Computed values

titanium monosulfide (TiS) [P6̄m2], +2% strain applied along the [0001] axis by PBEsol → lattice constant a 3.203 Å, lattice constant c 3.250 Å, density 4.597 g/cm³, mean distance to the nearest neighbour 2.462 Å, shortest distance from S to its first shell of neighbours 2.462 Å, longest distance from S to its first shell of neighbours 2.462 Å; vs lab value: unstrained TiS (P-6m2): a = 3.287, c = 3.21 Å (powder); unstrained TiS (P63/mmc): density = 4.57 g/cm³ (x-ray)
La2Mn3AuSi4 [P-4m2] by LDA → lattice constant a 4.053 Å, lattice constant c 10.17 Å, density 7.471 g/cm³, mean distance to the nearest neighbour 2.538 Å